Calculated properties

[DFT (PBE)] trigonal GaBP2 [P3m1]: hole mass (harmonic mean over directions) = 0.325 m_e
[DFT (PBE)] rock-salt TiC: volume = 10.2 Å³/atom; vs experiment: volume 10.13 Å³/atom (diffraction)
[DFT (PBEsol)] tetragonal RuIrSi2 [P4/mmm]: volume = 12.8 Å³/atom
[PET-OMAD-S (machine-learned potential)] Na3ScIn2S6 [C2/m]: formation energy = -1.19 eV/atom
[HSE06@PBE] cubic Li3Sb, uniaxially strained by -1.5% along [111]: theoretical band gap = 1.16 eV; vs experiment: unstrained Li3Sb (β, Fm-3m): band gap 1.25 eV
[PET-MAD-S 1.6 (machine-learned potential)] tetragonal ordered MoGe0.5Si1.5 [P4mm]: formation energy = -0.36 eV/atom
[DFT (PBEsol)] hexagonal Lu [P63/mmc], under an applied pressure of 1 GPa: bulk modulus = 54 GPa; vs experiment: Lu (P63/mmc) at ambient pressure: bulk modulus 47.6 GPa (CRC handbook value)
[DFT (PBEsol)] Mo [Im-3m]: density = 10.40 g/cm³, mean distance to the nearest neighbour = 2.710 Å, lattice constant a = 3.129 Å, mean distance from the Mo site to its 8 nearest neighbours = 2.710 Å; vs experiment: density 10.2 g/cm³ (bcc, 298 K), a = 3.147 Å (bcc, 298 K)
[DFT (r2SCAN)] tetragonal ordered Nb0.5Ta0.5C [P4/nmm] (remark: without LO-TO splitting): highest zone-center phonon frequency = 626 cm-1
[DFT (PBEsol)] cubic TiIn3N4 [Pm-3m] (remark: doubtful: the cell and its end members may not have kept one structure): energy of mixing from TiN and InN in the Fm-3m structure = 243.7 meV/atom
[optB88-vdW] trigonal RuMo [P-3m1], fixed RuIr cell: density of states within about 0.2 eV of the Fermi level = 0.927 states/eV per atom, mean Fermi velocity = 4.435 10⁵ m/s
[MACE-MPA-0 (machine-learned potential)] cubic InB3N4 [P-43m]: Vickers hardness (empirical estimate) = 14.98 GPa, longitudinal speed of sound in a polycrystal = 8.355 km/s, transverse speed of sound in a polycrystal = 4.375 km/s, elastic Debye temperature = 724.2 K
[PBE+D3(BJ)] otavite (CdCO3) (remark: doubtful: it includes the strain energy of another functional's geometry): formation energy = -1.34 eV/atom; vs experiment: formation enthalpy -750.6 kJ/mol (otavite, 298 K)
[PET-OMAD-S (machine-learned potential)] trigonal CaMg2Sb2 [P-3m1] (remark: without LO-TO splitting): highest zone-center phonon frequency = 240 cm-1
[HSEsol] rhombohedral TiSiC2 [R3m], (0001) in-plane biaxial strain of +1.5%, no out-of-plane cell relaxation: theoretical band gap = 2.06 eV
[DFT (PBEsol)] B3N2P [I-4m2]: bulk modulus = 275 GPa
[GFN1-xTB (tight binding)] wurtzite BP [P63mc]: hole mass (harmonic mean over directions) = 0.293 m_e
[AM05] NiB [Cmcm]: volume = 7.8 Å³/atom; vs experiment: volume 8.02 Å³/atom (diffraction)
[DFT-LDA] LuCuS2 [P3m1]: formation energy = -1.49 eV/atom
[HSE06@PBE] cubic ZnTe [F-43m], uniaxially strained by +1% along [111]: theoretical smallest direct gap = 2.147 eV; vs experiment: unstrained ZnTe (sphalerite, F-43m): band gap 2.2 eV
[DFT (r2SCAN)] L12 ScAl3 (remark: doubtful): mean Fermi velocity = 8.343 10⁵ m/s
[DFT (PBEsol)] zincite (ZnO), under an applied pressure of 6 GPa: volume = 11.4 Å³/atom; vs experiment: ZnO (P63mc) at ambient pressure: volume 11.80 Å³/atom (diffraction)
[PBE+D3(BJ)] Si2N2O [Cmc21], at 4 GPa (remark: doubtful): hole mass (harmonic mean over directions) = 2.975 m_e
[DFT (PBEsol)] B2 CoAl [Pm-3m], uniaxially strained by -1% along [001] (remark: doubtful): mean Fermi velocity = 2.940 10⁵ m/s
[DFT (r2SCAN)] tetragonal TiAgGa2 [I-4m2]: resistivity times mean free path, ρλ (mean over directions) = 10.20 10⁻¹⁶ Ω m², resistivity times mean free path, ρλ (in the basal plane) = 12.34 10⁻¹⁶ Ω m², resistivity times mean free path, ρλ (along c) = 7.575 10⁻¹⁶ Ω m², Poisson's ratio (Hill average) = 0.321, longitudinal speed of sound in a polycrystal = 4.737 km/s, transverse speed of sound in a polycrystal = 2.431 km/s
[TPSS] tetragonal TiAlN2 [P4/nmm]: density of states within about 0.2 eV of the Fermi level = 0.196 states/eV per atom
[GW (G0W0@PBE)] tetragonal B3N2As [I-4m2]: theoretical smallest direct gap = 1.886 eV
[DFT-LDA] L12 PtCu3, uniaxially strained by +2.4% along [001]: density of states within about 0.2 eV of the Fermi level = 0.450 states/eV per atom, mean Fermi velocity = 5.125 10⁵ m/s, energy relative to the unstrained cell = 2.239 meV/atom
[hybrid DFT (HSE06)] rhombohedral NaYS2 [R-3m], fixed NaInS2 cell: theoretical band gap = 2.88 eV; vs experiment: NaYS2 (R-3m): band gap 4.01 eV (doped, band edge in photoluminescence excitation)
[Stillinger-Weber (force field)] hexagonal ZnS, biaxial ε_∥ = +3%, (0001) plane: energy relative to the unstrained cell = 10.52 meV/atom, mean in-plane stress, positive in tension = 3.057 GPa
[DFT-LDA] MgHgSe2 [R3m]: volume = 26.9 Å³/atom
[PET-OMAD-S (machine-learned potential)] L12 YPd3 [Pm-3m]: volume = 16.7 Å³/atom; vs experiment: volume 16.89 Å³/atom (diffraction)